First-principles data

GGA-PBE run on Mo2N3W [P-3m1], +1% uniaxial deformation along [0001] finished: calculated VBM–CBM gap = 0.0 eV
TPSS run on Cd4HgS5 [I-4m2] finished: calculated VBM–CBM gap = 0.8 eV
r²SCAN run on KLaO6Zr2 [Amm2] finished: calculated VBM–CBM gap = 3.7 eV
GGA-PBEsol run on O6RuSr2Ti [I4/m], +3% uniaxial deformation along [001] finished: calculated VBM–CBM gap = 0.0 eV
PBE0@PBE run on In3AlP2As2 [Pmm2], Pmm2 order finished: calculated VBM–CBM gap = 1.9 eV
LDA run on chalcopyrite MgP2Si, (001) biaxial strain, ε = -1.5% finished: calculated VBM–CBM gap = 1.4 eV; vs observed: unstrained MgP2Si (chalcopyrite, I-42d): band gap = 2.03 eV (298 K, pseudodirect, E perpendicular to c, photoconductivity)
B3LYP run on Al7As2P3Sb2 [R3m], -4.5% biaxial strain in (0001), no Poisson relaxation finished: calculated VBM–CBM gap = 0.9 eV
GGA-PBEsol run on BiCsO8Re2 [P-3m1], (0001) biaxial strain, ε = +3% finished: calculated VBM–CBM gap = 0.0 eV
GW (G0W0 from PBE) run on BaO6SnSrTi [F-43m], (001) biaxial strain, ε = -4.5% finished: calculated VBM–CBM gap = 5.3 eV
GGA-PBE run on NbO5Ta [Pm], (010) biaxial strain, ε = +1.2% finished: calculated VBM–CBM gap = 2.0 eV
PBE0@PBE run on AlInN2 [P3m1] finished: calculated VBM–CBM gap = 2.7 eV; vs observed: Al0.5In0.5N (alloy, wurtzite, P63mc): optical gap = 2.56 eV (film, sputtered on sapphire, degenerate n-type 10^20-10^21 cm-3, Burstein-Moss shifted)
LDA run on Mo3ReS8 [P-6m2], +1% uniaxial strain along [11-20] finished: calculated VBM–CBM gap = 0.0 eV
GGA-PBEsol run on Br2CsISn [P4/mmm], -1% uniaxial deformation along [110] (remark: doubtful: the gap is so narrow that the bands may be crossed or inverted) finished: calculated VBM–CBM gap = 0.1 eV; vs observed: unstrained Br2CsISn (phase not stated): optical gap = 1.65 eV (Tauc plot)
GGA-PBEsol run on CsKGe2Cl6 [P4/mmm] finished: calculated VBM–CBM gap = 0.5 eV
GGA-PBE run on Ti2CGe [P63/mmc], on the lattice of Ti2CSn finished: calculated VBM–CBM gap = 0.0 eV; vs observed: unstrained Ti2CGe (P63/mmc): band gap = 0 eV (a metal, no gap)
GGA-PBEsol run on SiGe [R3m], +2.4% biaxial strain in the (0001) plane finished: calculated VBM–CBM gap = 0.0 eV; vs observed: Si0.5Ge0.5 (alloy, amorphous): optical gap = 1.43 eV (film, hydrogenated a-Si,Ge:H, about 50 at.% Ge, magnetron sputtered, Tauc plot)